crystal & space group & case & method & remark & result & measured \\
\hline
AlPtSr2 & R3m, rhombohedral & - & HSE06 & - & theoretical energy band gap 0.00 eV & - \\
O6P2Pd & Pmna, orthorhombic & under uniaxial strain of +1.5% in the [100] direction & HSE06 & - & theoretical energy band gap 3.99 eV & - \\
zinc blende AlN & - & uniaxial [001] strain of +4.5%, laterally clamped & PBEsol & - & theoretical direct gap Eg,dir 3.611 eV & AlN (F-43m): smallest direct gap 5.93 eV (film, spectroscopic ellipsometry) \\
BrS & Aea2, orthorhombic & under 4 GPa pressure & HSE06+D3 & - & theoretical direct gap Eg,dir 3.071 eV & - \\
AlGa2InPSb3 & Cm, monoclinic & - & PBEsol & doubtful: the gap is so narrow that the bands may be crossed or inverted & theoretical energy band gap 0.03 eV & - \\
alpha-IrV & - & - & PBEsol & without LO-TO splitting & highest phonon wavenumber at q = 0 (without LO–TO splitting) 339 cm^-1 & - \\
AlCaInTe4 & P4/nbm, tetragonal & - & PBEsol & doubtful & direction-averaged optical dielectric constant 10.72; n∞ (orientational average) 3.275 & - \\
Hf3ZrSn2 & P-4m2 & -1% biaxial strain in the (001) plane & PET-OMat-S (machine-learned potential) & - & strain-induced change in total energy 1.067 meV atom⁻¹; half-trace of the in-plane stress tensor (compression negative) -0.640 GPa & - \\
orthorhombic Br2Pb & - & under 2 GPa pressure & PBEsol & - & Debye temperature ΘD from the average sound velocity 139.0 K & - \\
CoNi5 & P4/mmm, tetragonal & under uniaxial strain of -0.8% in the [110] direction & r2SCAN+rVV10 & - & DOS within ~0.2 eV of EF 1.060 states/eV per atom; spin polarization near the Fermi level -75.69 %; maximum site-projected spin moment 1.985 μ_B & - \\
Sc3CoIn2 & P4/mmm & +2.4% biaxial strain in the (110) plane, other dimensions held & HSE06 & - & DOS within ~0.2 eV of EF 0.274 states/eV per atom; spin polarization near the Fermi level 6.84 %; maximum site-projected spin moment 1.843 μ_B; half-trace of the in-plane stress tensor (compression negative) 3.951 GPa & - \\
Au2Pt3Rh3Zn4 & I4/mmm, tetragonal & under uniaxial strain of -0.8% in the [001] direction & r²SCAN & without LO-TO splitting & highest phonon wavenumber at q = 0 (without LO–TO splitting) 240 cm^-1 & - \\
MgAg2Al2 & C2/m & +1.2% biaxial strain in the (001) plane & r²SCAN & - & volume 17.6 Å³ per atom & - \\
NiRhSi2 & P4mm, tetragonal & - & PBEsol+DMFT & - & largest persistent d-electron local moment in the paramagnet 0.043 μ_B; max. d-shell μ_inst 1.132 μ_B; quasiparticle mass enhancement 1/Z 1.037 & - \\
CdHg2S4Zn & Cm, monoclinic & uniaxial [100] strain of -1.5%, laterally clamped & Stillinger-Weber (force field) & without LO-TO splitting & highest phonon wavenumber at q = 0 (without LO–TO splitting) 434 cm^-1 & - \\
Zn2Hg4Se3S3 & P1 & - & PET-OMAD-S (machine-learned potential) & - & VRH shear modulus G 18.38 GPa; VRH Young's modulus 49.93 GPa; Poisson's ratio (Voigt–Reuss–Hill average) 0.358; longitudinal acoustic velocity (polycrystalline average) 3.417 km s⁻¹; speed of sound (shear waves, polycrystal) 1.607 km s⁻¹; Debye temperature ΘD from the average sound velocity 185.1 K & - \\